Compound & Symmetry & Case & measured & Theory & Remark & Result \\
\hline
Zr3CBi & Cmcm & - & - & Ziman's formula (on r2SCAN's electron-phonon coupling, with PBEsol's spin-orbit correction) & - & relative increase in electron-phonon resistivity with temperature at room temperature in r²SCAN (spin-orbit correction included, if any) 0.378 % per K \\
tetragonal Bi2 Sr1 Zn1 (101) & No. 139 & - & - & DFT (PBEsol) & - & γ$_{surf}$ 0.50 J/m2 \\
MgSc2Te4 & C2/m & - & - & hybrid DFT (HSE06) & - & calculated E$_{g}$ (direct) 1.35 eV; D$_{calc}$ 5.10 g/cc; decomposition energy (negative if stable) 1 meV atom⁻¹ \\
Ga$_{3}$Te & R$\bar{3}$m & (10$\bar{1}$1) facet & - & r2SCAN+rVV10 & - & γ$_{surf}$ 0.58 J/m2 \\
spinel Ni$_{2}$GeO$_{4}$ & - & temperature: 300 & - & Boltzmann equation in PET-OMat, on a structure that the potential relaxed and DFT didn't & - & mean relative phonon linewidth at room temperature (BTE, machine-learning potential) 1.04 %; relative coherence contribution to the lattice thermal conductivity at room temperature (BTE, machine-learned potential) 1.68 %; 4ph share of the total scattering rate of heat-carrying phonons at room temperature (phonon BTE with an ML potential) 3.8 %; Λ$_{50}$ at room temperature (phonon BTE, MLIP) 121.1 nm \\
Li$_{3}$BiO$_{4}$ & Pnma & - & - & DFT (r2SCAN) & - & total magnetic moment per atom 0.00 μ_B/atom \\
defect chalcopyrite ZnGa$_{2}$S$_{4}$ & - & temperature: 300 & - & Boltzmann equation in the hybrid HSE06 & - & orientationally averaged κ$_{ph}$ at room temperature from the BTE with HSE06 force constants 15.50 W m⁻¹ K⁻¹; smallest principal value of the HSE06 BTE lattice thermal conductivity tensor at room temperature 13.78 W m⁻¹ K⁻¹; ratio of κ$_{L}$ along the most conductive direction to that along the least conductive at room temperature (Boltzmann transport, HSE06) 1.37; mean relative phonon linewidth at room temperature (BTE, HSE06) 0.89 %; wave-like tunneling fraction of κ$_{L}$ at room temperature from the Boltzmann transport equation with HSE06 0.44 % \\
CuBeGaSe$_{3}$ & C222$_{1}$ & - & - & DFT (r2SCAN) & - & E$_{f}$ -0.67 eV per atom \\
ScZr$_{2}$Bi & I$\bar{4}$ & - & - & DFT (r2SCAN) & the magnetic order is undecided & total magnetic moment per atom 0.11 μ_B/atom \\
Ruddlesden–Popper Sr$_{3}$Ti$_{2}$O$_{7}$ & - & - & - & DD-RSH-CAM with spin-orbit coupling & - & calculated bandgap difference (lowest direct − fundamental, DD-RSH-CAM) 0.32 eV \\
Y4GeS3 & R-3m & - & - & DFT (r2SCAN) & - & E$_{f}$ -1.98 eV per atom \\
Ni$_{8}$Ru & I4/mmm & - & - & r2SCAN+rVV10 & - & bulk modulus B 229 GPa \\
Ni2MnIn & Fm-3m & - & ordered moment = 3.7 μB (for Mn, 15 K, XMCD), saturation moment per atom = 1.143 μB (low-temperature magnetization) & DFT (r2SCAN) & - & maximum local magnetic moment 3.86 μB; spontaneous magnetization 1.04 T; spin polarization ratio at the Fermi energy (absolute value) 59 %; energy change from FM to the most stable non-FM ordering 32 meV per magnetic atom \\
Zn$_{4}$BeS$_{5}$ & I$\bar{4}$m2 & - & - & r2SCAN, static, by perturbation theory & - & max. static d$_{eff}$ (all polarizations parallel) 8.90 pm/V; static powder d$_{eff}$ 6.51 pm/V \\
CaHf$_{4}$O$_{9}$ & C2/m & - & - & hybrid DFT (HSE06) & - & calculated energy band gap 3.36 eV \\
Mg$_{2}$HgF$_{6}$ & P$\bar{3}$1m & - & - & DFT (r2SCAN) & - & E$_{f}$ -3.06 eV per atom \\
RbCeTe$_{2}$ & R$\bar{3}$m & (10$\bar{1}$1) facet & - & r2SCAN+rVV10 & - & γ$_{surf}$ 0.53 J/m2 \\
K2SnAs2S6 & P-3 & - & K2SnAs2S6 (phase not stated): density = 3.18 g/cm³ (calculated from X-ray cell) & r2SCAN+rVV10 & - & D$_{calc}$ 3.23 g/cc; decomposition energy (negative if stable) -30 meV atom⁻¹; cohesive energy per atom 3.45 eV per atom \\
PbTi$_{2}$SnO$_{6}$ & Amm2 & - & - & DFT (r2SCAN) & with spin-orbit coupling & decomposition energy (negative if stable) 60 meV atom⁻¹ \\
SrSnGeO$_{5}$ & C2/c & - & - & DFT (r2SCAN) & - & ε$_{s}$ 11.2 \\
BaIn & Cmcm & - & - & r2SCAN+rVV10 & - & maximum local magnetic moment 0.14 μB; spontaneous magnetization 0.00 T; spin polarization ratio at the Fermi energy (absolute value) 0.00 %; energy change from FM to the most stable non-FM ordering -36 meV per magnetic atom \\
Sn$_{3}$Te$_{2}$Se & P$\bar{3}$m1 & - & - & DFT (r2SCAN) & - & shear modulus 31 GPa; Young's modulus of elasticity 76 GPa \\
BaNb$_{2}$O$_{6}$ & Pbam & - & - & r2SCANh, of the electrons alone, at long wavelengths & - & n$_{max}$ − n$_{min}$ 0.246; RI 2.146 \\
Y$_{6}$RuO$_{12}$ & R$\bar{3}$ & - & - & hybrid DFT (HSE06) & - & calculated E$_{g}$ (direct) 1.08 eV \\